First-principles data

[PBEsol] Ba3 F1 Ga1 O4 in I4/mcm, No. 140: volume = 16.8 Å3/atom
[rVV10] C7H6N4Se in P-1, No. 2: volume = 10.8 Å3/atom
[PET-OMat-S (machine-learned potential)] Al8 Cu4 Lu1 in I4/mmm, No. 139: volume = 15.1 Å3/atom
[PBEsol] Si2 Sr3 Zn4 in C2/m, No. 12, at a pressure of 3 GPa: volume = 21.9 Å3/atom
[SevenNet-0 (machine-learned potential)] Ga3 La2 Pd4 Si1 in P-4m2, No. 115: volume = 19.7 Å3/atom
[r²SCAN] Hf2V2SiGe in Fmm2: volume = 16.1 Å3/atom
[EAM (force field)] Al1 Co7 in Fm-3m, No. 225: volume = 11.7 Å3/atom
[r2SCAN+rVV10] Nb4 Se10 W1 in R3m, No. 160, (0001) plane strained biaxially by +3%: volume = 22.8 Å3/atom
[PET-MAD-S 1.6 (machine-learned potential)] W3MoO12 in Pmmm, +0.8% biaxial strain in the (010) plane: volume = 13.8 Å3/atom
[Tersoff (force field)] zinc-blende GaN in F-43m, -1.6% uniaxial strain along [110]: volume = 11.3 Å3/atom [experiment: unstrained GaN (P63mc): volume = 11.52 Å³/atom (diffraction)]
[rSCAN] Zr2TaSb in P4/mmm: volume = 21.0 Å3/atom
[MACE-MPA-0 (machine-learned potential)] Ag1 La1 Pb1 S2 Se1 in Cmcm, No. 63: volume = 26.8 Å3/atom
[rev-vdW-DF2] γ-nitrogen (remark: doubtful: two programs disagree under rev-vdW-DF2): volume = 21.0 Å3/atom
[LDA] B2 TiAu in Pm-3m, No. 221, at a pressure of 7.5 GPa: volume = 15.6 Å3/atom [experiment: TiAu (Pm-3m) at ambient pressure: volume = 17.23 Å³/atom (diffraction)]
[r²SCAN] Ba1 Ca1 Pd2 Si2 in P4mm, No. 99: volume = 23.5 Å3/atom
[r²SCAN] Mg2MnPN4 in Fmm2: volume = 11.1 Å3/atom
[PET-MAD-S 1.6+D3(BJ) (machine-learned potential)] CH4 in I-43m: volume = 9.3 Å3/atom
[PET-OMat-S (machine-learned potential)] Co7 Ti2 in Fmmm, No. 69: volume = 11.9 Å3/atom
[r²SCAN] Zr3AlSe in Cmcm: volume = 21.5 Å3/atom
[PBEsol] Al1 C1 Ni2 Ru1 in P4/mmm, No. 123: volume = 11.1 Å3/atom
[PBEsol] Ta2Si in I4/mcm, +0.8% uniaxial strain along [110]: volume = 15.9 Å3/atom
[r²SCAN] O1 Sn1 Ti3 in Pm-3m, No. 221 (remark: doubtful): volume = 15.0 Å3/atom
[HSE06] Hg3 S4 Se2 Zn3 in P3m1, No. 156, -1.5% [11-20] uniaxial strain: volume = 23.9 Å3/atom
[SevenNet-l3i5+D3(BJ) (machine-learned potential)] MgHfO3 in P4mm: volume = 13.6 Å3/atom
[LDA] Cs2 H2 Te1 in C2/c, No. 15, (010) plane strained biaxially by +2%: volume = 31.8 Å3/atom
[r²SCAN] UCoGa5 in P4/mmm: volume = 16.7 Å3/atom [experiment: volume = 17.24 Å³/atom (diffraction)]
[EAM (force field)] AgAuCu4 in C2/m, -1% uniaxial strain along [010]: volume = 13.9 Å3/atom
[PBEsol] Ba1 Cu2 F2 Se2 Sr1 in P4mm, No. 99: volume = 18.6 Å3/atom
[r2SCAN+rVV10] Pt2 Se5 Te1 Ti1 in P3m1, No. 156: volume = 22.7 Å3/atom
[HSE06+D3] CSe in Pnma, at 1 GPa: volume = 26.7 Å3/atom
[PBEsol] Ga4 Zr3 in Immm, No. 71: volume = 18.2 Å3/atom
[r²SCAN] tetragonal palladium(II) sulfide, +2.4% [100] uniaxial strain: volume = 17.5 Å3/atom [experiment: unstrained PdS (P42/m): volume = 17.08 Å³/atom (diffraction)]